Task: estimate the HSE result for the (010) surface of ordered Sn<sub>0.5</sub>Ge<sub>0.5</sub>O<sub>2</sub> [P2<sub>1</sub>/c, #14] (film thickness 9.3 Å).
Answer: theoretical E<sub>g</sub> (direct) 3.391 eV

Q: What does HSE give for a sheet of BN [P-6m2] (2 layers)?
A: The theoretical E<sub>g</sub> (direct) is 5.936 eV.
In experiments on BN (hexagonal (layered), P63/mmc), the smallest direct gap is 6.42 eV (film, 300 K, photocurrent excitation spectroscopy).

Task: estimate the PBE+D3 result for In<sub>2</sub>O<sub>2</sub>ClBr [Pmm2, #25].
Answer: theoretical E<sub>g</sub> (direct) 2.228 eV

Task: estimate the HSE06@PBE result for wurtzite AlN [P63mc].
Answer: theoretical E<sub>g</sub> (direct) 5.537 eV
As measured, it has a band gap of 6.2 eV (wurtzite, 300 K, direct).